Crystal & Symmetry & System & measured & Functional & Remark & Result \\
\hline
Nb2WMo8 & C2/m, no. 12 & (100)-oriented surface, 7.8 Å film & - & r²SCAN+SOC & - & N(E) within ~0.2 eV of EF 0.896 states/eV per atom \\
La2MnPt3As4 & P-4m2, no. 115 & neutral vacant arsenic site (site 3 of 3), 30-atom cell & - & r²SCAN+rVV10 & not the ground state & N(E) within ~0.4 eV of EF 0.368 states/eV per atom; spin polarisation of the electronic states near the Fermi level -4.52 %; total magnetization of the cell 13.21 μB; maximum spin magnetic moment on a single atom 4.187 μB \\
Pt2AuTe3 & P-3m1, no. 164 & selenium on the tellurium site, 1 in 18 & - & DFT-r2SCAN & - & substitution energy -0.08 eV \\
VW2B2 & P4/mbm, no. 127 & hafnium on the vanadium site, 1 in 6 & - & SOGGA11 & - & N(E) within ~0.4 eV of EF 0.451 states/eV per atom \\
Co4PtNi2 & Cm, no. 8 & - & - & v2-sregTM & - & magnetic moment 1.24 μ_B/atom \\
quadruple perovskite EuCu3Mn4O12 & - & - & - & DFT-r2SCAN & not the ground state & maximum spin magnetic moment on a single atom 6.293 μB \\
BaHBr2 & P2/m, no. 10 & strontium on the barium site (10-fold site), 1 in 8 & - & DFT (LDA) & - & computed largest gap near EF 4.354 eV; computed E_LUMO − E_HOMO 4.354 eV \\
LaIr3Pt2 & P6/mmm, no. 191 & neutral iridium-on-platinum antisite, 36-atom cell & - & DFT-r2SCAN & - & average outward displacement of the defect's nearest neighbors -0.026 Å; largest host-atom relaxation distance 0.026 Å \\
Y4Pd3Ge & Pmm2 & neutral H interstitial, 32-atom cell, from the pure elements & - & MS1 & doubtful: it includes the strain energy of another functional's geometry & defect formation enthalpy ΔHf -0.55 eV \\
KNaHg2Br6 & R-3 & (11-20) surface, 3.6 Å film & - & HSE12+SOC & doubtful: it includes the strain energy of another functional's geometry & surface energy γ 0.05 J m-2 \\
SnI2 & C2/m & sheet, 2 layers & SnI2 (C2/m): ionisation energy 5.64 eV (film, UPS) & DFT-HSE06 & - & valence band maximum below the vacuum level 6.24 eV \\
wolframite-type iron vanadate & P2/c, no. 13 & (001)-oriented surface, 4.8 Å film & - & DFT-HSE06 & not the ground state; doubtful: the result may have an error that comes from the set-up or the analysis & maximum spin magnetic moment on a single atom 3.924 μB \\
Ti3Co4Cu & R-3m & neutral Co vacancy (next to 6 Co, 1 Cu and 7 Ti), 32-atom cell & - & DFT-r2SCAN & - & average outward displacement of the defect's nearest neighbors -0.020 Å; largest host-atom relaxation distance 0.115 Å \\
Ta2NbCoWMo4 & Cm & - & - & EV93 & - & magnetic moment 0.19 μ_B/atom \\
TaRh3 & P63/mmc & - & - & PET-MAD-S 1.6 (machine-learned potential) & - & formation energy -0.65 eV atom⁻¹ \\
W2SSe2Te & P3m1, no. 156 & arsenic on the selenium site (site 2 of 2), 1 in 8 & - & MACE-MPA-0+D3(BJ) (machine-learned potential) & - & substitution energy 1.12 eV \\
pyrochlore Y2V2O7 & - & magnesium on the vanadium site, 1 in 8 & - & DFT-r2SCAN & - & substitution energy 0.53 eV \\
FeNi4Al3 & Cmmm & - & - & DFT-PBEsol & not the ground state & theoretical density 6.691 g/cm³; mean nearest-neighbor separation 2.449 Å; a-axis lattice constant 5.757 Å; unit cell dimension b 8.007 Å; lattice parameter c 4.001 Å; Fe–neighbour distance averaged over the 8 closest atoms 2.468 Å \\
HfTi3Ga2 & Pmc21, no. 26 & (010)-oriented surface, 8.3 Å film & - & DFT-HSE06 & - & computed band gap Eg 0.00 eV \\
Ta7Mo & - & (100) surface slab, about 9 Å thick ({110} on the underlying cubic axes) & - & SG4 & - & computed band gap Eg 0.00 eV \\
Ca3N2 & C2/m & (100) surface, 19.4 Å film & - & DFT-HSE06 & - & E_vac − E_CBM 1.68 eV \\
Ca2H3Br & P-3m1, no. 164 & - & a = 3.914, c = 6.97 Å (cell quoted from ICSD entry 420928) & DFT-HSE06 & - & a-axis lattice constant 3.903 Å; lattice parameter c 6.877 Å; theoretical density 2.985 g/cm³; mean nearest-neighbor separation 2.445 Å; minimum nearest-neighbour distance 2.266 Å \\
SrSc2S3O & Cmc21, no. 36 & - & - & MACE-MPA-0 (machine-learned potential) & - & average volume per atom 19.8 A^3/atom \\
Co2NiCuAl4 & P4mm & Fe substituting for Ni, 1 in 4 & - & DFT-r2SCAN & doubtful & N(E) within ~0.4 eV of EF 0.299 states/eV per atom; spin polarisation of the electronic states near the Fermi level 11.92 %; total magnetization of the cell 3.237 μB; maximum spin magnetic moment on a single atom 1.468 μB \\